Rh1 S1 Sb1 (space group Pmn2₁) was studied in r2SCAN shifted to the HSE06 gap, where its n∞ equals 3.87, its electronic dielectric constant equals 15.0, its optical constant n at 589 nm equals 5.29, its zero-frequency electronic birefringence Δn(0) equals 0.044, its double refraction for 589 nm light equals 0.130 and its energy at which direct absorption first reaches 1 per micrometre equals 1.55 eV. Within r²SCAN, Cu1 Ge1 Ho1 (space group P6₃/mmc) is found to have an ε′(633 nm) of -6.8 and an imaginary permittivity ε″ at 633 nm of 22. Within r2SCAN+U, Cl4 Cr1 Li2 (space group C2/c) is found to have a ΔE to next VB (same spin) of 0.88 eV. In experiments on Mg1 S1 (Fm-3m), the volume is 17.61 Å³/atom (diffraction). Mg1 S1 (space group Pm3̄n) was studied in r2SCAN+rVV10, where its mean atomic volume equals 27.7 Å3/atom.